| Crystal | Symmetry | System | experiment | Functional | Remark | Result |
|---|---|---|---|---|---|---|
| gallium dibromide | - | (001)-oriented slab, ≈10 Å thick, Br → Cl substitution at the outermost Br sites | - | rev-vdW-DF2 | - | average distance from each atom to its closest neighbor 2.431 Å; thickness t measured between outermost atomic centres 8.788 Å; shortest interatomic distance between a substituted site and the remainder of the film 2.200 Å |
| V₄Mo₅ | C2/m | (110) face, 11.2 Å thick | - | r2SCAN | - | WF 4.0 eV |
| Ba₅Sr₄Mg | P4/mmm | - | - | PBEsol | without LO-TO splitting | maximum zone-center phonon frequency (no LO-TO splitting) 162 cm⁻¹ |
| HgZn2Te3 | Imm2 | (010) surface, 6.6 Å film | - | HSE06 | - | electron affinity χ 3.5 eV |
| K2NiF4-type dicalcium silicate | I4/mmm | - | Ca2SiO4 (monoclinic, P21/c): formation enthalpy = -2308 kJ/mol, or -3.417 eV/atom | HSE06 | - | E_form -3.0 eV/atom |
| Cs₂KCrBr₆ | Fm3̄m | neutral Vac_{Br}, supercell size: 30 atoms | - | PBEsol | - | maximum host-atom displacement Δr_max 0.376 Å |
| Hf5Pd3 | P4/mmm | - | - | HLE17 | - | near-Fermi-level density of states (DOS, window half-width ≈ 0.4 eV) 0.868 states/eV per atom |
| Li₂PtBr₆ | P3̄1m | 2D sheet, number of layers: 3 | - | r2SCAN+D3(BJ) | - | energy of cleavage 0.2 J/m2 |
| SnI₂O₆F₂ | P2₁ | neutral Vac_{F} (site 2 of 2), supercell size: 44 atoms | undoped SnI2O6F2 (P21): band gap = 4.08 eV | vdW-DF-cx | - | calculated largest energy gap near the Fermi level 1.614 eV; calculated energy gap between occupied and unoccupied states 0.194 eV |
| TiPd8 | I4/mmm | - | - | PBEsol | - | calculated VBM–CBM gap 0.0 eV |
| ZrTiIr2Co2Zn2 | P-4m2 | Ta substituting for Zr, 1 in 4 | - | PBEsol | - | substitution energy E_sub 0.3 eV |
| Cr₈Sn | I4/mmm | - | - | PET-OMat-S (machine-learned potential) | - | E_form 0.1 eV/atom |
| InAl2P2Sb | Imm2 | (100) surface, 12.3 Å film | - | PBEsol+D3(BJ) | - | ionization potential (IP) 4.8 eV |
| CoAu₂Zn₅ | I4/mmm | - | - | r2SCAN | - | near-Fermi-level density of states (DOS, window half-width ≈ 0.2 eV) 0.351 states/eV per atom |
| RhNiAl | Fmmm | - | - | N12 | doubtful: it relaxed to a cell whose proportions differ from the given one's by over 8% | near-Fermi-level density of states (DOS, window half-width ≈ 0.4 eV) 0.756 states/eV per atom |
| HfMn2O3 | P-62c | - | - | PET-OMat-S (machine-learned potential) | - | shear modulus (VRH average) 54.90 GPa; polycrystalline Young's modulus (Hill) 143.4 GPa; maximum zone-centre vibrational frequency of the computational cell 582.9 cm⁻¹; alloy formation enthalpy from the P6̄2m parent compounds HfO and MnO -95.83 meV/atom; polycrystalline Poisson's ratio ν (Hill average) 0.306; longitudinal acoustic velocity (polycrystalline average) 5.113 km/s |